Calculations on V2WTi [Fm-3m] with PET-OMat-S (machine-learned potential) yield a cell volume per atom of 14.9 Å3/atom.

With GFN1-xTB (tight binding), we obtain for C2Si9Sn [Cm] (uniaxial strain ε = -3% along [010]) a cell volume per atom of 18.1 Å3/atom.

Calculations on Cd2O7V2 [C2/m] with PBEsol yield a cell volume per atom of 14.1 Å3/atom. As measured, Cd2O7V2 (P-1) has a volume of 12.79 Å³/atom (296 K, diffraction).

Calculations on NiSb2Tl [P-4m2] with vdW-DF-cx yield a cell volume per atom of 29.4 Å3/atom.

Calculations on cubic CsF3Pb (+0.75% isotropic strain within the (001) plane) with PBEsol yield a cell volume per atom of 22.4 Å3/atom. Experiment gives unstrained CsF3Pb (Pm-3m) a volume of 21.77 Å³/atom (diffraction).

With LDA, we obtain for CuMnP [Pnma] a cell volume per atom of 10.9 Å3/atom.

With PBEsol, we obtain for 6H-CSi (initialized in form 2 of P63mc) a cell volume per atom of 10.4 Å3/atom. Experiment gives it a volume of 10.36 Å³/atom (6-layer polytype, diffraction).

With MACE-MPA-0 (machine-learned potential), we obtain for BFeNi [Fmmm] (uniaxial strain ε = +3% along [001]) a cell volume per atom of 9.0 Å3/atom.

Calculations on S6SeTeTi4 [Pm] with PBE+D3(BJ) yield a cell volume per atom of 20.0 Å3/atom.

Calculations on MgPt2 [Fd-3m] with PBE yield a cell volume per atom of 17.6 Å3/atom.

Calculations on As2Cl2MoTa [Cm] (uniaxial strain ε = -2.4% along [001]) with PBE+D3(BJ) yield a cell volume per atom of 18.2 Å3/atom.

With r²SCAN, we obtain for OZn [F-43m] a cell volume per atom of 11.9 Å3/atom. Experimentally, OZn (P63mc) has a volume of 11.90 Å³/atom (293 K, diffraction).